{"compound": "Al1 H4 N1 Na4", "space_group": "Cmc2_1, #36", "method": "r2SCAN+rVV10", "density [g/cm³]": 1.76, "energy above competing phases [meV/atom]": 37, "cohesive energy [eV/atom]": 2.78}
{"compound": "Ir1 Mn2 Pd1", "space_group": "P4/mmm, #123", "method": "r2SCAN", "largest atomic moment [μB]": 3.83, "magnetisation [T]": 0.06, "size of the spin polarisation at Fermi level [%]": 2, "lead of parallel spins over the best other order [meV per magnetic atom]": -232}
{"compound": "Cr1 K1 Se1 Te1", "space_group": "F-43m, #216", "method": "r2SCAN+rVV10", "shear modulus [GPa]": 29, "Young's modulus [GPa]": 73}
{"compound": "Te1 V3", "space_group": "Pm-3n, #223", "method": "r2SCAN", "density [g/cm³]": 8.00, "energy above competing phases [meV/atom]": 130, "cohesive energy [eV/atom]": 4.26, "states at Fermi level [per eV per atom]": 0.61}
{"compound": "Cd1 Cu1 O2", "space_group": "P2/c, #13", "method": "r2SCAN+U", "bulk modulus [GPa]": 144}
{"compound": "Al1 S3 Ti1", "space_group": "P6_3/mmc, #194", "method": "r2SCAN+rVV10", "remark": "the magnetic order is undecided", "net moment [μB per atom]": 0.00}
{"compound": "Cu1 O4 Rh2", "space_group": "I4_1/amd, #141", "method": "r2SCAN+U", "volume [Å³ per atom]": 10.9, "expt.": "volume = 10.76 Å³/atom (295 K, diffraction)"}
{"compound": "ordered Ge0.25Si0.75O2", "space_group": "P3_221, #154", "method": "HSE06", "theoretical least direct gap [eV]": 7.03}
{"compound": "Cu1 Fe1 O5 Rh2", "space_group": "P-6m2, #187", "method": "r2SCAN+U+rVV10", "gain of a spin spiral over the lowest collinear order [meV per magnetic atom]": 18.6, "twist of the spin spiral [° per nm]": 773, "period of the spin spiral [Å]": 5, "angle from collinear of the spiral's nearest spins that turn [°]": 60}
{"compound": "P1 Pt1 S4 Sb1", "space_group": "P2_1/m, #11", "method": "r2SCAN+rVV10", "net moment [μB per atom]": 0.00}
{"compound": "Al8 Co1 Fe4 Ni1 Pd2", "space_group": "I4/mmm, #139", "method": "r2SCAN+rVV10", "energy of formation [eV per atom]": -0.48}
{"compound": "rock-salt magnesium selenide", "space_group": "Fm-3m, #225", "method": "r2SCAN", "shear modulus [GPa]": 47, "Young's modulus [GPa]": 113}
{"compound": "C1 Ge1 Sn1", "space_group": "P-3, #147", "method": "r2SCAN", "remark": "the magnetic order is undecided", "net moment [μB per atom]": 0.03}
{"compound": "Ge3 S5", "space_group": "C2/m, #12", "method": "r2SCAN+rVV10", "volume [Å³ per atom]": 24.0}
{"compound": "AlSi4C4N", "space_group": "R3m", "method": "HSE06", "theoretical band gap [eV]": 2.73}
{"compound": "nickel diselenide", "space_group": "P6_3/mmc, #194", "method": "r2SCAN+rVV10", "net moment [μB per atom]": 0.00}
{"compound": "BaSr6Ga4HfTa4O24", "space_group": "P1", "method": "r2SCAN", "density [g/cm³]": 7.30, "cohesive energy [eV/atom]": 6.26}
{"compound": "Al1 Pt1 Si1", "space_group": "F-43m, #216", "method": "r2SCAN", "energy of formation [eV per atom]": -0.80}
{"compound": "aluminum titanate", "space_group": "C2/c, #15", "method": "r2SCAN", "density [g/cm³]": 4.13, "cohesive energy [eV/atom]": 6.52, "expt.": "Al2TiO5 (orthorhombic, Cmcm): density = 3.67 g/cm³ (298 K)"}
{"compound": "La3 N4 Zr1", "space_group": "P-1, #2", "method": "r2SCAN", "net moment [μB per atom]": 0.00}
{"compound": "Li22Co11O20F4", "space_group": "C2", "method": "r2SCAN+U", "energy of formation [eV per atom]": -1.83}
{"compound": "Ac1 Fe5 P3", "space_group": "Cmcm, #63", "system": "double counting: fixed, bands: r2scan, kelvin: 600", "method": "r2SCAN+DMFT at 600 K with a fixed double counting", "magnetic ions' share of the states at the poorer edge of the gap by DMFT, taken as 0 if there is no gap or a wide band sets it [%]": 0.00}
{"compound": "C3 Lu2 Mn1 Ta1", "space_group": "Cm, #8", "method": "r2SCAN", "shear modulus [GPa]": 107, "Young's modulus [GPa]": 252}
{"compound": "CoAlCrBSe6", "space_group": "P-3", "method": "r2SCAN+rVV10", "density [g/cm³]": 5.13, "energy above competing phases [meV/atom]": 72, "cohesive energy [eV/atom]": 4.05, "states at Fermi level [per eV per atom]": 0.21}